DFT results

| compound | symmetry | system | experiment | theory | remark | largest single-site spin moment (m_max) [μ_B] |
|---|---|---|---|---|---|---|
| MnMgC2O6 | R-3 | - | - | DFT (r2SCAN) | - | 4.456 |
| FeC2N2S2 | C2/m | +1.5% [100] uniaxial strain, lateral dimensions fixed | unstrained FeC2N2S2 (C2/m): ordered moment 4.95 μB (for Fe, 10 K, neutron powder diffraction) | DFT (r2SCAN) | not the ground state | 3.405 |